First-principles data

Experiment gives unstrained Ga2S3 (Cc) a band gap of 3.4 eV.
Q: What does PBEsol give for Ga2S3 (gallium sesquisulfide) (Imm2, no. 44) (+1% biaxial strain in the (001) plane)?
A: The calculated smallest valence-to-conduction band gap at the same k-point is 1.475 eV.

Task: estimate the HSE06 result for ScRhZn4 (F-43m, no. 216).
Answer: calculated smallest valence-to-conduction band gap at the same k-point 0.875 eV

Task: estimate the M06-HF result for B2Al4AsSb5 (P3m1, no. 156) (+4.5% shear strain between [0001] and [1-100]).
Answer: calculated smallest valence-to-conduction band gap at the same k-point 4.754 eV

Q: What does LDA give for Cu2SbPS8 (C2)?
A: The calculated smallest valence-to-conduction band gap at the same k-point is 0.655 eV.

Task: estimate the DD-r²SCANH result for CdGaAsSe (R3m, no. 160).
Answer: calculated smallest valence-to-conduction band gap at the same k-point 1.073 eV

Measurements on unstrained CdS (P63mc) find a band gap of 2.42 eV (bulk).
Task: estimate the LC-ωPBE result for wurtzite cadmium sulphide (P63mc, no. 186) (+1% uniaxial strain along [0001]).
Answer: calculated smallest valence-to-conduction band gap at the same k-point 7.023 eV

Task: estimate the r²SCAN+rVV10 result for GeS2 (germanium(IV) sulfide) (P42/nmc, no. 137).
Answer: calculated smallest valence-to-conduction band gap at the same k-point 1.744 eV

Task: estimate the GW (G0W0@r²SCAN) result for Mg5CdZn2O8 (P4/mmm, no. 123) (at 5 GPa).
Answer: calculated smallest valence-to-conduction band gap at the same k-point 5.062 eV

As measured, Se (P3121) has a smallest direct gap of 1.95 eV (at an unstated temperature).
Task: estimate the vdW-DF2 result for Se (selenium) (P3121, no. 152).
Answer: calculated smallest valence-to-conduction band gap at the same k-point 0.742 eV

Task: estimate the TASK result for TiMnRhGe (F-43m) (+1.6% biaxial strain in the (001) plane, other dimensions held).
Answer: calculated smallest valence-to-conduction band gap at the same k-point 0.433 eV

Q: What does GLLB-SC give for Ba2SSe (R-3m, no. 166)?
A: The calculated smallest valence-to-conduction band gap at the same k-point is 4.374 eV.

Task: estimate the PBEsol result for CdAs2O6 (cadmium metaarsenate) (P-31m, no. 162) (on the lattice of MgAs2O6) (remark: doubtful: two programs disagree under PBEsol).
Answer: calculated smallest valence-to-conduction band gap at the same k-point 2.864 eV